compound, space group, system, functional, remark, EA [eV], experiment
aluminum gallium arsenide Al5GaAs6, P31m, "(10-10) slab, d_slab = 18.2 Å", HSE06@PBE, -, 3.67, -
SnGeSe2, Pmc2_1, "two-dimensional (2D) nanosheet, 3 ML", LDA, doubtful, 4.59, -
zinc-blende GaP, F-43m, "(110) surface, 11.5 Å film", r2SCAN, -, 4.22, "electron affinity = 3.74 eV ((110) face, photoemission ionisation energy less the band gap)"
TiSiC2, P3m1, "(11-20) surface, 4.9 Å film", PW91, -, 3.84, -
silver cobalt oxide AgCoO2, R-3m, "(11-20) slab, d_slab = 8.5 Å", PBEsol, -, 4.50, -
HfSSe, P3m1, "sheet, 5 layers", LDA, doubtful, 5.37, -
HfZrSnSe2S4, -, two-dimensional (2D) nanosheet, optB88-vdW, doubtful, 5.54, -
Cu2WP2Cl2, -, two-dimensional (2D) nanosheet, r2SCAN, doubtful, 3.67, -
silver copper chloride AgCuCl2, P3m1, "(11-20) slab, d_slab = 7.9 Å", HSEsol, -, 3.82, -
aluminum chloride AlCl3, -, "Ge_Al center in a sheet, doped with 12.5% germanium", PBEsol, -, 6.05, -
tungsten molybdenum oxide WMoO4, -, "Cr_Mo center in a sheet, site fraction 1/6", PBEsol, doubtful, 5.66, -
sodium tin nitride NaSnN, P6_3mc, "(11-20) slab, d_slab = 6.6 Å", PBEsol, -, 2.65, -
PbSO3, -, sheet, PBEsol, -, 2.01, -
PtS2, -, "neutral Pt vacancy in a sheet, 36-atom cell", PBE, -, 5.76, -
V3ReS8, -, sheet, r2SCAN, -, 5.85, -
orthorhombic tridymite (SiO2), C222_1, "(110) slab, d_slab = 13.1 Å", PBE, -, 4.71, SiO2 (amorphous): electron affinity = 0.9 eV (298 K)
rhombohedral GeSe, R3m, "(11-20) surface, 15.7 Å film", PBEsol, -, 4.29, GeSe (Pnma): electron affinity = 4.27 eV (ionisation energy less the band gap)
GaAl2PAs2(11-20) surface, P3m1, d_slab = 4.0 Å, rev-vdW-DF2, -, 3.88, -
indium gallium phosphide InGa4P5, Cm, "(010) slab, d_slab = 7.8 Å", PBEsol, -, 4.17, -
CsCl-type CsH, Pm-3m, "(110) surface, 5.4 Å film", HSEsol, -, 0.64, -
θ-Al2O3(100) surface, C2/m, d_slab = 17.4 Å, LDA, -, 3.06, Al2O3 (phase not stated): electron affinity = 1.92 eV
silver gallium oxide AgGaO2, P3m1, "(11-20) slab, d_slab = 9.3 Å", LDA, "doubtful: the cells may differ in a second way, such as a distortion that only some of them made, so their differences needn't come from the stated change", 5.49, -
cubic GaN(110) surface, -, d_slab = 9.6 Å, HSE06@PBE, -, 4.03, GaN (P63mc): electron affinity = 4 eV
γ-SnF2(001) surface, -, d_slab = 10.2 Å, LDA, -, 2.92, -
Bi2InSbS2Te4, -, sheet, PBE, doubtful, 4.42, -
In3P2As, Imm2, "(010) surface, 6.4 Å film", HSE06, -, 4.27, -
NaBiO2, C2/c, "(001) surface, 7.2 Å film", PBE, -, 3.02, -
HfZrS2Se2, P2/m, "sheet, 1 layer", PBE+D3(BJ), -, 5.20, -
α-MgH2(001) surface, -, d_slab = 13.5 Å, r²SCAN+D4, -, 1.67, -
rock-salt ZnO, Fm-3m, "(001) surface, 19.2 Å film", HSE06@PBE, -, 3.94, ZnO (P63mc): electron affinity = 4.2 eV
bromargyrite (AgBr), -, "(001) slab, d_slab = 14.6 Å", PBE+D3(BJ), -, 4.54, AgBr (Fm-3m): electron affinity = 3.5 eV (p-type)
SnGeSeTe, Pmc2_1, "two-dimensional (2D) nanosheet, 4 ML", HSE06@PBE, doubtful, 3.47, -